Calculated properties

At the HSE06 level, wurtzite AlN with Zn on 12.5% of the cation sites and Hf on 12.5% of the cation sites (stress-free, one quasi-random Al36Zn6Hf6N48 cell) (remark: not checked against measurements) shows a lattice parameter a of 3.198 Å and a unit-cell dimension along the c axis of 5.015 Å. At the r2SCAN+rVV10 level, rock salt AlN with Ca on 16.7% of the cation sites and Hf on 16.7% of the cation sites (stress-free, one quasi-random Al32Ca8Hf8N48 cell) (remark: not checked against measurements) shows a lattice parameter a of 4.326 Å. At the r2SCAN+rVV10 level, TiO2:La,H (rutile, 1 La_Ti + 1 H_i in 8 f.u.) (most stable ordering identified (P1), optimized at zero stress, undistorted rutile axes labeled so that a ≤ b) (remark: not checked against measurements; the rutile cell is partly reconstructed) shows a lattice parameter a of 4.896 Å, a b lattice parameter of 4.983 Å, a length of lattice vector c of 2.987 Å, a cell volume per formula unit of 36.00 Å3 and a largest deviation of α, β or γ from 90° of 8.9 deg. At the r²SCAN level, V3B4 (Immm, No. 71) shows a lattice parameter a of 2.9674 Å, a b-axis lattice constant of 3.0253 Å and a length of lattice vector c of 13.152 Å. When it is measured, a = 2.986, b = 3.03, c = 13.18 Å (diffraction, on the paper's own axes). At the r²SCAN level, zincblende ZnO with 66.7% Mg cation substitution (stress-free, Mg32Zn16O48 SQS supercell, one configuration) (remark: not checked against measurements) shows a lattice parameter a of 4.557 Å. At the LDA level, Sc-doped rutile TiO2 with 2 Sc replacing Ti and 1 O vacancy per 8 formula units (min-energy config. found, (110) film, 0% biaxial strain, SG Imm2, ideal rutile axes, a ≤ b) (remark: not checked against measurements; for one orientation of the dopants) shows a lattice parameter a of 4.598 Å, a b lattice parameter of 4.598 Å, a length of lattice vector c of 3.025 Å, a cell volume per formula unit of 31.92 Å3 and a largest deviation of α, β or γ from 90° of 3.3 deg. According to r²SCAN, Ni2B (I4/mcm) has a lattice parameter a of 4.927 Å and a length of lattice vector c of 4.212 Å. In the lab, it shows a = 4.99, c = 4.245 Å (CuAl2 type (C16), X-ray diffraction). According to HSE06, polar orthorhombic (Pca21) HfO2 with Bi on 12.5% of the cation sites and compensating vacancies on 3.12% of the O sites (stress-free, one quasi-random Hf28Bi4O62 cell) (remark: not checked against measurements) has a lattice parameter a of 5.342 Å, a unit-cell parameter b of 5.088 Å and a unit-cell dimension along the c axis of 5.121 Å. At the r2SCAN+rVV10 level, Ruddlesden-Popper Sr5Ti4O13 ((001) film clamped to the lattice of SrVO3, space group Ccce, the ideal Ruddlesden-Popper cell's axes a ≤ b) (remark: not checked against measurements) shows a lattice parameter a of 3.818 Å, a b lattice parameter of 3.818 Å, a length of lattice vector c of 36.420 Å, a cell volume per formula unit of 265.49 Å3 and an average bond angle at the anions bridging octahedra of 172.5 deg. At the r²SCAN level, polar orthorhombic (Pca21) HfO2 with Ca on 3.12% of the cation sites and compensating vacancies on 1.56% of the O sites ((001) film, biaxial strain ε = -2%, one quasi-random cation arrangement in a Hf31CaO63 cell) (remark: not checked against measurements) shows a lattice parameter a of 5.146 Å, a unit-cell parameter b of 4.933 Å and a unit-cell dimension along the c axis of 5.145 Å. According to LDA, rutile TiO2 with 1 Be for Ti and 1 W for Ti in 8 formula units (lowest arrangement found, stress-free, space group P1, the ideal rutile cell's axes a ≤ b) (remark: not checked against measurements; the rutile cell is partly reconstructed) has a lattice parameter a of 4.552 Å, a b lattice parameter of 4.647 Å, a length of lattice vector c of 2.899 Å, a cell volume per formula unit of 30.66 Å3 and a largest deviation of α, β or γ from 90° of 0.4 deg. According to r²SCAN, Sc3MgRu2 (P4/mmm) has a lattice parameter a of 3.241 Å and a length of lattice vector c of 10.795 Å. According to r²SCAN, L10 GaTi (P4/mmm, No. 123) has a lattice parameter a of 2.795 Å and a length of lattice vector c of 3.952 Å. At the PBEsol level, polar orthorhombic (Pca21) ZrO2 with In on 6.25% of the cation sites and compensating vacancies on 1.56% of the O sites ((001) film, biaxial strain ε = +2%, one quasi-random cation arrangement in a Zr30In2O63 cell) (remark: not checked against measurements) shows a lattice parameter a of 5.362 Å, a unit-cell parameter b of 5.161 Å and a unit-cell dimension along the c axis of 5.027 Å. At the r²SCAN level, PtNbSi (Pnma, No. 62) (lattice constants ordered as b < a < c) shows a lattice parameter a of 6.464 Å, a b-axis lattice constant of 3.819 Å and a length of lattice vector c of 7.385 Å. Experimentally, PtNbSi (Pnma) has a = 6.411, b = 3.817, c = 7.356 Å (powder XRD, on the paper's own axes). At the PBEsol level, a rutile TiO2 supercell (8 formula units) with 1 Y and 1 V substituting for Ti atoms (lowest-energy configuration in the search, zero-stress geometry, symmetry Cm, a ≤ b along the parent rutile axes) (remark: not checked against measurements; functionals give different forms of the rutile cell) shows a lattice parameter a of 4.716 Å, a b lattice parameter of 4.716 Å, a length of lattice vector c of 3.017 Å, a cell volume per formula unit of 33.45 Å3 and a largest deviation of α, β or γ from 90° of 4.4 deg. At the LDA level, polar orthorhombic (Pca21) ZrO2 with Mg on 3.12% of the cation sites and compensating vacancies on 1.56% of the O sites ((111) film at -2% biaxial strain, one quasi-random Zr31MgO63 cell) (remark: not checked against measurements) shows a lattice parameter a of 5.161 Å, a unit-cell parameter b of 4.988 Å and a unit-cell dimension along the c axis of 5.009 Å. According to PBEsol, zinc blende Ga0.75Sc0.25N with Gd on 2.08% of the cation sites (stress-free, one quasi-random Ga35Sc12GdN48 cell) (remark: not checked against measurements) has a lattice parameter a of 4.602 Å. According to r2SCAN+rVV10, AlN in the flat-layer P6_3/mmc-type hexagonal structure (planarity imposed), with Ca on 33.3% and Ta on 16.7% of cation sites (stress-free, Al24Ca16Ta8N48 SQS supercell, one configuration) (remark: not checked against measurements) has a lattice parameter a of 3.638 Å and a unit-cell dimension along the c axis of 4.376 Å. According to PBEsol, a perovskite-type SrTiO3/CaTiO3 superlattice with (111) interfaces (1 and 1 cation planes in turn, stress-free, space group Pmn21, pseudocubic axes a ≤ b ≤ c) (remark: not checked against measurements) has a lattice parameter a of 3.842 Å, a b lattice parameter of 3.856 Å, a length of lattice vector c of 3.856 Å, a cell volume per formula unit of 57.12 Å3, an average bond angle at the anions bridging octahedra of 160.5 deg and a largest deviation of α, β or γ from 90° of 0.2 deg. At the PBEsol level, CrB-type yttrium monosilicide (cell edges c, a, b in order of increasing length) shows a lattice parameter a of 4.232 Å, a b-axis lattice constant of 10.459 Å and a length of lattice vector c of 3.807 Å. Experimentally, it has a = 4.25, c = 3.83 Å (on the paper's own axes). According to r²SCAN, rock salt AlN (cell relaxed to zero stress) has a lattice parameter a of 4.039 Å. According to LDA, rutile TiO2 ((100) film strained 25% of the way to the lattice of MoO2, space group Pnnm, the ideal rutile cell's axes) (remark: not checked against measurements) has a lattice parameter a of 4.539 Å, a b lattice parameter of 4.617 Å, a length of lattice vector c of 2.879 Å and a cell volume per formula unit of 30.16 Å3. At the r2SCAN+rVV10 level, perovskite SrTiO3 with 4 Sr replaced by Ca in a supercell of 8 formula units ((110) layer, ε_biaxial = -2%, one quasi-random configuration, SG Pm, pseudocubic setting with a ≤ b) (remark: not checked against measurements; for one orientation of the dopants) shows a lattice parameter a of 3.838 Å, a b lattice parameter of 3.875 Å, a length of lattice vector c of 3.790 Å and a cell volume per formula unit of 56.34 Å3.